Computed values

HSE06+D3(BJ) predicts that BiAsSe (C2/m) (at 1 gigapascals) has a calculated band gap of 0.00 eV.

LDA gives PdPtSe4 (P21/c) (ε_biax = +4.5% in the (001) plane) a calculated band gap of 0.00 eV.

PBEsol predicts that CuRh2Si (P4/mmm) has a calculated band gap of 0.00 eV.

r2SCAN+D3(BJ)-ATM predicts that TiCsFrCl6 (F-43m) has a calculated band gap of 2.57 eV.

rVV10 predicts that VN2S6 (R3) (ε_biax = +0.75% in the (0001) plane) has a calculated band gap of 0.00 eV.

HSE06+D3(BJ) predicts that ordered La2Te0.5Se1.5S (Pm) has a calculated band gap of 2.02 eV.

HSE06 predicts that Al2Se5 (I4/m) has a calculated band gap of 2.43 eV.

HSE06+D3(BJ) gives WSeS (P-3m1) (4 + 4 superlattice) a calculated band gap of 1.15 eV. Experimentally, WSeS (P3m1) has an optical gap of 1.84 eV (film, 1 layer, photoluminescence band centre).

GW (G₀W₀@HSE06) predicts that TaKAs2 (I-42d) (ε_biax = +0.8% in the (001) plane) has a calculated band gap of 1.13 eV.

SG4 gives Ag2ZnGeS4 (I-42m) a calculated band gap of 0.57 eV. When it is measured, the band gap is 2.5 eV (tetragonal).

PBEsol predicts that ordered Ga0.5Al0.5N (P-4m2) ((001)-plane biaxial strain: +1.6%, cell clamped out of plane) has a calculated band gap of 2.51 eV.

GW (G₀W₀@r2SCAN) gives Cl (chlorine) (P21/c) a calculated band gap of 5.05 eV.

HSE06 gives In3AlPAs3 (Pmm2) (at 2 GPa) a calculated band gap of 1.20 eV.

HSE06 predicts that In6Sb3Te2Se (C2/m) (cell parameters taken from Y6Sb3Te2Se) has a calculated band gap of 0.00 eV.

TASK predicts that ordered Sr1.5Ca0.5NBr (R-3m) has a calculated band gap of 2.46 eV.

PBEsol predicts that CuHg2ScTe4 (Cm) has a calculated band gap of 0.30 eV.

N12 predicts that Cu2AuIr (R3m) (cell parameters taken from NiAuCu2) has a calculated band gap of 0.00 eV.

HSE06 predicts that rock-salt strontium sulphide has a calculated band gap of 3.39 eV. In the lab, SrS (Fm-3m) shows a band gap of 4.3 eV (rock salt, indirect).

rVV10 predicts that ZrTe2 (zirconium ditelluride) (P63mc) has a calculated band gap of 0.00 eV.

SCAN gives Cu2YGaS4 (I-4) (on the lattice of Cu2InGaS4) a calculated band gap of 1.74 eV.

DD-r2SCANH gives BaGeAs2O8 (C2/m) a calculated band gap of 6.75 eV.

HSE06 predicts that InGaCdO4 (Imma) (on the lattice of InGaZnO4) has a calculated band gap of 3.19 eV.

r2SCAN gives La2ZrN3 (P-3m1) a calculated band gap of 0.00 eV.

PBEsol0 predicts that orthorhombic BaSi2 (Pnma) has a calculated band gap of 1.96 eV. Experiment gives BaSi2 (Pnma) a band gap of 1.3 eV (orthorhombic, BaSi2 type, 300 K, indirect; one of two listed values).